According to DFT-PBE, Nb₂AsP (Pc) (at 3 GPa) has a volume of 16.5 Å³/atom. According to DFT (LDA), GaAgSSe (P-6m2) has a density of electronic states g(E) within roughly 0.2 eV on either side of the Fermi level of 0.451 states/eV per atom. At the DFT (r2SCAN) level, TaNbCN (Pmm2) shows a volume of 11.2 Å³/atom. At the DFT (r2SCAN) level, Rh2O3(II)-type indium oxide (ε_biax = +1.5% in the (001) plane, all other strains zero) shows a mean NN distance of 2.163 Å, a smallest first-neighbour distance of indium of 2.152 Å and a maximum distance from In to its first-shell neighbors of 2.334 Å. At the DFT-PBE level, O3-ScNaO₂ shows a unit cell dimension a of 3.185 Å, a unit-cell parameter c of 16.43 Å, a ρ of 3.449 g cm⁻³, a mean NN distance of 2.226 Å, a smallest first-neighbour distance of oxygen of 2.149 Å and a maximum distance from O to its first-shell neighbors of 2.149 Å. In the lab, ScNaO2 (R-3m) shows a = 3.166, c = 16.27 Å (diffraction). At the rev-vdW-DF2 level, Sc2GeSb2S7 (P-3m1) shows a volume of 22.4 Å³/atom. At the PBE+D3(BJ) level, WS3 (P-421m) shows a volume of 30.0 Å³/atom. According to MACE-MPA-0 (machine-learned potential), NbTa₂Si₆ (C222) has a volume of 14.5 Å³/atom. At the DFT-PBEsol level, SiGe (P2₁/m) (-1% (001) biaxial strain) shows a strain energy of 2.486 meV per atom and an average of the two in-plane principal stresses (tension taken as positive) of -1.892 GPa. At the BLYP level, Be₄CdS₅ (R3m) shows a volume of 16.9 Å³/atom. At the HSE06@PBE level, PbCl2-type barium iodide shows a calculated band gap of 4.40 eV. At the PET-MAD-S 1.6 (machine-learned potential) level, HgPdP₄ (Pc) shows a frequency of the lowest Γ-point optical mode (negative values denote imaginary frequencies) of 43.57 cm^-1.